Computed values

At the HSE level, MnCs₂Cl₄ (I4/mmm) (remark: not the ground state) shows a theoretical band gap Eg of 4.48 eV.

Measurements on unstrained NbBiO4 (P-1) find a band gap of 3.36 eV (powder, diffuse reflectance). At the HSE level, triclinic NbBiO₄ (-0.5% (010) biaxial strain) shows a theoretical band gap Eg of 3.75 eV.

At the LDA level, Al₅Pt₂Ni₂Si₃ (Fmm2) shows a theoretical band gap Eg of 0.00 eV.

According to HLE16, Ag3NbSeTe3 (Ima2) has a theoretical band gap Eg of 1.20 eV.

At the r²SCAN level, GeCSn₆ (Cmm2) shows a theoretical band gap Eg of 0.00 eV.

When AgZn (phase not stated) is measured, the band gap is 0 eV (metallic, no gap). According to HSE, AgZn (Fd3̄m) has a theoretical band gap Eg of 0.00 eV.

At the LDA level, Al₅Ni₄Ti (P4/mmm) (-1% (001) biaxial strain) shows a theoretical band gap Eg of 0.00 eV.

At the PBEsol+DMFT level, VIrSi (P-62m) shows a theoretical band gap Eg of 0.00 eV.

At the GFN1-xTB (tight binding) level, GeSi3C3 (R3m) (at 5 GPa) shows a theoretical band gap Eg of 0.00 eV.

According to vdW-DF-cx, NbW (Cmmm) has a theoretical band gap Eg of 0.00 eV.

According to WC, CdCu₂O₄ (I4₁/a) (-1.5% (001) biaxial strain) has a theoretical band gap Eg of 0.29 eV.

At the OFR2 level, SnPb₅S₅Te (P3m1) (-1.5% (0001) biaxial strain) (remark: doubtful: the gap is so narrow that the bands may be crossed or inverted) shows a theoretical band gap Eg of 0.04 eV.